DFT results

Compound; Space group; System; Method; Remark; V/N [Å³/atom]; expt.
B3ReU; P63/mmc, No. 194; -; DFT-r2SCAN; -; 11.3; volume 11.40 Å³/atom (diffraction)
Ag3BiO4; Fmm2; -; MACE-MPA-0 (machine-learned potential); -; 17.9; -
HfN5Ta2Ti2; R-3m, No. 166; -; BEEF-vdW; -; 10.5; -
Nb7Ti; I4/mmm, No. 139; -; DFT-r2SCAN; -; 17.9; -
B2 rhodium aluminide; Pm-3m, No. 221; under biaxial strain of -1.5% in the (001) plane; DFT-PBEsol; -; 13.1; -
ordered Hf0.5Ti0.5Ir2Zn; I-4m2, No. 119; under biaxial strain of -1.6% in the (001) plane; PET-OMat-S (machine-learned potential); -; 15.1; -
AlCu4Sc5; P4/mmm, No. 123; +4.5% axial strain in the [100] direction; DFT-HSE06; -; 18.1; -
Mn4GaTl; Cmmm; -; DFT-PBEsol; -; 12.9; -
WC-type ruthenium monoboride; -; at a pressure of 4.5 GPa; DFT (LDA); -; 9.6; -
ZnAg2Mn2O6; R-3; -; DFT-r2SCAN; -; 11.5; -
Ge2MoV2; P4/mbm, No. 127; -; r²SCAN+D3(BJ)-ATM; -; 14.2; -
C18H14O2Se2; P-1, No. 2; -; r²SCAN+rVV10; -; 10.5; -
monoclinic Cr5Te8; -; -; AM05; -; 24.0; -
B2CuO6Si; R-3, No. 148; -; GAM; -; 8.7; -
O7Si2Ti2; C2/m, No. 12; +2.25% axial strain in the [010] direction; DFT-r2SCAN; doubtful: it relaxed to a cell whose proportions differ from the given one's by over 8%; 11.1; -
LiYbO2 (lithium ytterbium oxide); R-3m, No. 166; -; DFT-HSE06; -; 11.5; -